DFT results

| Crystal | Symmetry | experiment | Theory | Remark | Result |
|---|---|---|---|---|---|
| thortveitite-type cadmium pyroarsenate | C2/m, No. 12 | - | DFT-r2SCAN | - | ρ_calc 5.34 g/cm³; energy relative to competing phases 7 meV atom⁻¹; E_coh 3.94 eV per atom |
| spinel cadmium aluminum selenide | - | density 5.13 g/cm³ (spinel, metastable high-pressure phase, X-ray density) | DFT-r2SCAN | - | ρ_calc 5.01 g/cm³; energy relative to competing phases 57 meV atom⁻¹; E_coh 3.55 eV per atom |
| H1 Mn3 O6 | Pnma, No. 62 | - | DFT-r2SCAN | - | shear modulus G 55 GPa; Young's modulus E 146 GPa |
| perovskite CaNbO₃(100) | - | - | DFT-r2SCAN | - | surface energy 1.4 J/m² |
| B2 Ni1 W1 | Pnma, No. 62 | - | linear response in r2SCAN | - | electron-phonon coupling constant 0.27 |
| perovskite LaPdO₃ | - | - | r2SCAN+rVV10 | - | shear modulus G 33 GPa; Young's modulus E 93 GPa |
| Ga4SnSb2Te | I-42m | - | evGW0 from r2SCAN | - | minimum direct band gap (evGW0) 0.80 eV |
| GdAlO3 perovskite | Pnma | volume 10.38 Å³/atom (295 K, diffraction) | hybrid HSE06, at 300 K with vibrations | - | HSE06 equilibrium volume at 300 K with phonon contributions 10.47 Å³/atom |
| S3 Sb4 Se3 | P2₁/m, No. 11 | - | full matrix elements in PBEsol, on HSE06's bands | - | hole mobility calculated with full matrix elements 15 cm2/V·s |
| Tl2Nb3Cl9 | C2/m | - | r2SCAN+rVV10 | - | bulk modulus 22 GPa |
| Ag2 Mg1 Sn1(331) | Fm3̄m, No. 225 | - | DFT-r2SCAN | - | surface energy 0.5 J/m² |
| In2AsS | P4/mmm | - | r2SCAN with the coupling to phonons | - | γ (r2SCAN) 3.13 mJ/(mol K²) |
| Sb1 Si1 Te3 | R3̄, No. 148 | - | r2SCAN+rVV10 | without LO-TO splitting | highest-frequency Γ mode without LO–TO splitting 497 1/cm |
| Ag1 Te2 Tm1 | P3m1, No. 156 | - | DFT-HSE06 | 4f levels left out | computed minimum direct band gap 2.50 eV; computed E_gap with SO coupling 1.51 eV |
| Sr2TiO(AsO4)2 | P21/c | - | DFT-HSE06 | - | magnetization M 0.0 μB/atom |
| Au2 Ga2 Mg1 | P3̄m1, No. 164 | - | r2SCAN+rVV10 | - | ρ_calc 10.09 g/cm³; E_coh 3.42 eV per atom; density of states at the Fermi level 0.145 per eV per atom |